Formula & Symmetry & Case & measured & Theory & Remark & Work function φ [eV] \\
\hline
ZrSi2 & Cmcm & (001) facet, 7.4 Å thick & ZrSi2 (Cmcm): work function = 3.9 eV & DFT (LDA) & - & 4.53 \\
Al2Ni2Co & Imm2 & (010) facet, 3.5 Å thick & - & DFT-PBE & - & 4.46 \\
NiAs-type SnPt & P63/mmc & (11-20) facet, 4.1 Å thick & - & revPBE & - & 4.38 \\
Ni2YB2C & I4/mmm & (100) facet, 7.0 Å thick & - & DFT-PBEsol & - & 4.19 \\
face-centered cubic Cd & - & (001) facet, 6.8 Å thick & Cd (P63/mmc): work function = 4.1 eV (value at 0 K) & DFT-PBE & - & 3.95 \\
CrTiS2 & P-3m1 & (10-10) facet, 11.7 Å thick & - & DFT-PBE & - & 4.46 \\
Li3Ga2 & R-3m & (0001) surface, 4.6 Å film & - & MS2 & doubtful & 2.76 \\
hexagonal close-packed Lu & - & (0001) facet, 13.4 Å thick & Lu (P63/mmc): work function = 3.14 eV (thermionic) & DFT-PBE & - & 2.73 \\
Sn2GeSi & Cm & (010) facet, 8.2 Å thick & - & DFT-PBEsol & - & 4.38 \\
ZnZrHf & - & film, in (110) orientation,, slab thickness of about 9 Å & - & DFT-PBEsol & - & 4.18 \\
NiPtSi2 & Pmc21 & (010) facet, 17.3 Å thick & - & DFT-PBEsol & - & 4.78 \\
LiAu3 & - & (111) film, about 9 Å thick, with Pd for the outermost Au & - & DFT (LDA) & - & 4.94 \\
FeCl2 & R-3m & isolated sheet, 4-layer slab & - & DFT (LDA) & - & 5.55 \\
NiAs-type CrTe & - & (10-10) facet, 10.5 Å thick & - & DFT-PBE & - & 4.49 \\
6R-TaS2 & - & isolated sheet, 1 ML & TaS2 (P63/mmc): work function = 5.6 eV & r2SCAN+D3(BJ)-ATM+SOC & - & 6.02 \\
CrFeTe2 & P-3m1 & (10-10) surface, 3.5 Å film & - & DFT-PBE & - & 4.21 \\
MoMnO4 & P2/c & (001) facet, 4.7 Å thick & - & DFT (LDA) & not the ground state & 5.36 \\
Ni4LuAs2 & P42/mnm & (001) facet, 9.3 Å thick & - & DFT-PBE & - & 4.19 \\
Si2CGe & P-4m2 & (100) facet, 15.6 Å thick & - & DFT-PBEsol & doubtful & 4.42 \\
Co2BaAs2 & I4/mmm & (101) facet, 11.1 Å thick & - & WC & - & 3.73 \\
NbW2S6 & - & Bi substituting for S (next to 1 Nb and 2 W) in a sheet, 1 in 30 & - & DFT-r2SCAN & doubtful & 5.84 \\
AuPd & R-3m & (10-10) facet, 6.5 Å thick & - & revPBE & - & 5.01 \\
α-MoSi2 & I4/mmm & (110) facet, 6.8 Å thick & MoSi2 (I4/mmm): work function = 4.73 eV & vdW-DF-C09 & - & 4.22 \\
ZrTi3N4 & P4/mmm & (110) surface, 8.6 Å film & - & DFT-PBEsol & - & 2.60 \\